Simulation summary

* tetragonal Bi1 Cs2 P1 Sr2 (P4mm): DFT-PBEsol formation energy from the elements -0.73 eV atom⁻¹
* CdZn3O4 (P-4m2): DFT-HSE06 softest optical mode frequency at q = 0 (negative if unstable) 72.44 cm^-1
* cubic Fe1 Ga1 Ir1 Ti1 (F4̄3m): r2SCAN+rVV10 volume 13.1 Å^3/atom
* orthorhombic Hf1 Mo2 O1 (Cmmm): DFT-r2SCAN volume 14.5 Å^3/atom
* tetragonal Cd3 Y2 Zn1 Zr2 (I4mm): PET-MAD-S 1.6 (machine-learned potential) shear modulus (VRH average) 19.11 GPa, Hill Young's modulus E_H 52.69 GPa, highest zone-center phonon frequency of the computed cell 173.8 cm^-1, ΔE_mix vs. P4/mmm YZrZn₂ and P4/mmm YZrCd₂ 18.27 meV per atom, Voigt-Reuss-Hill Poisson ratio ν_VRH 0.379, polycrystalline longitudinal sound velocity 3.764 km/s
* rhombohedral S2 Se4 Zr3 (R3), at 1.5 GPa: rVV10 volume 24.1 Å^3/atom
* trigonal Al3 As3 In1 Sb1 (P3m1): DFT-PBEsol elastic tensor component C13 32.17 GPa, elastic tensor component C33 128.8 GPa, elastic tensor component C44 24.92 GPa, Voigt-Reuss-Hill Poisson ratio ν_VRH 0.284, Vickers hardness H_V from an empirical formula 4.735 GPa, polycrystalline longitudinal sound velocity 4.861 km/s
* tetragonal Cu4 O4 Pb1 Sr1 (I4̄m2): DFT-PBEsol (remark: doubtful: the cell and its end members may not have kept one structure) ΔE_mix vs. I41/amd SrCu₂O₂ and I41/amd PbCu₂O₂ -11.08 meV per atom
* cubic Ag1 As1 Cl6 Rb2 (Fm3̄m): DFT-HSE06 softest optical mode frequency at q = 0 (negative if unstable) -27.32 cm^-1
* tetragonal cesium lead bromide (I4/mcm): DFT-PBEsol formation energy from the elements -1.42 eV atom⁻¹
* tetragonal Nb1 Pd2 Pt1 (P4/mmm): DFT-HSE06 formation energy from the elements -0.49 eV atom⁻¹
* trigonal I6 Pb1 Tl1 Y1 (P312): MS-PBEl formation energy from the elements -1.06 eV atom⁻¹
* Li2CaMgBr4Cl2 (P1), +1% uniaxial strain along [010]: M11 calculated band-gap energy 10.64 eV
* Al3NAs2 (I-4m2), +3% biaxial strain in the (001) plane: evGW0@r2SCAN calculated minimum direct energy gap 1.673 eV
* β-Ti₃Au: PBEsol+DMFT largest paramagnetic-state d-shell local moment at long times 0.209 Bohr magnetons, largest instantaneous d-shell moment m_inst 1.667 Bohr magnetons, quasiparticle mass renormalization 1.231
* tetragonal As1 S3 Sc4 (I4/mmm): DFT-HSE06 electronic density of states near the Fermi level (within about 0.4 eV) 0.381 states/eV per atom
* orthorhombic B2 N1 P1 (Pmn2₁), at 6 GPa: TASK calculated band-gap energy 0.49 eV
* SnPtS2Te2 (P3m1), +1% biaxial strain in the (0001) plane: HSE06+D3(BJ) electronic density of states near the Fermi level (within about 0.2 eV) 0.177 states/eV per atom
* tetragonal Al6 Co4 Nb1 Ta1 (I4/mmm), +0.5% biaxial strain in the (100) plane: DFT-r2SCAN softest optical mode frequency at q = 0 (negative if unstable) 120.0 cm^-1
* tetragonal Cl2 Cr1 O2 Sr2 (I4/mmm), on the lattice of Sr2CoO2Cl2: optB86b-vdW highest spin magnetic moment among all atomic sites 3.451 Bohr magnetons
* CrAuSe4 (P2/m): DFT-HSE06 volume 22.7 Å^3/atom
* rhombohedral Cl6 Mg1 W1 (R3̄): DFT-r2SCAN volume 22.6 Å^3/atom
* orthorhombic Hf1 N1 Sc2 (Immm), -1.2% biaxial strain in the (001) plane: PET-OMat-S (machine-learned potential) (remark: without LO-TO splitting) maximum zone-center phonon frequency (no LO-TO splitting) 500 cm^-1
* SrZnPdGe2 (I-4m2): PET-MAD-S 1.6 (machine-learned potential) bulk modulus K 75 GPa
* orthorhombic Co1 La1 Y1 (Immm), at 2 GPa: PET-OMat-S (machine-learned potential) softest optical mode frequency at q = 0 (negative if unstable) 32.23 cm^-1
* orthorhombic Au1 Br2 Cs3 (Immm): PET-OMat-S (machine-learned potential) volume 50.9 Å^3/atom
* rhombohedral Hf2 Te6 Ti1 (R3̄): rVV10 calculated band-gap energy 0.00 eV
* AlB2-type manganese diboride, +0.75% uniaxial strain along [1-100]: DFT-r2SCAN calculated band-gap energy 0.00 eV; vs lab value: unstrained MnB2 (P6/mmm): band gap 0 eV (a metal, no gap)
* tetragonal lithium peroxide (P4₂/mnm), -2% biaxial strain in the (001) plane: DFT-PBEsol (remark: without LO-TO splitting) maximum zone-center phonon frequency (no LO-TO splitting) 881 cm^-1; vs lab value: unstrained LiO (P63/mmc): highest zone-centre phonon 790 cm⁻¹ (powder, Raman)
* rhombohedral Mo1 Pd3 (R3̄m): DFT-PBEsol softest optical mode frequency at q = 0 (negative if unstable) 74.48 cm^-1
* orthorhombic Cs3 O2 S2 Ta1 (Imm2), at 1.5 GPa: DFT-HSE06 calculated minimum direct energy gap 4.374 eV
* orthorhombic Al1 Ga3 P3 Sb1 (Amm2), on the lattice of Ga3AlAs3Sb: DFT-r2SCAN average nearest-neighbor distance ⟨d_NN⟩ 2.462 Å, ⟨d_NN⟩ (P site, 4-fold coordination) 2.472 Å